DFT (r2SCAN) run on Ga2Al2PSb3 [Pm] (remark: without LO-TO splitting) finished: highest zone-center phonon = 401 cm⁻¹
MACE-MPA-0 (machine-learned potential) run on SnCdZn2O4 [Pm] (remark: without LO-TO splitting) finished: highest zone-center phonon = 514 cm⁻¹
DFT-PBEsol run on diamond cubic elemental tin (remark: without LO-TO splitting) finished: highest zone-center phonon = 183 cm⁻¹; vs experimental value: Sn (diamond cubic (alpha-Sn), Fd-3m): highest zone-centre phonon = 198 cm⁻¹ (film, 300 K, Raman spectroscopy)
DFT-PBEsol run on TiV [Pmmn] (remark: without LO-TO splitting) finished: highest zone-center phonon = 267 cm⁻¹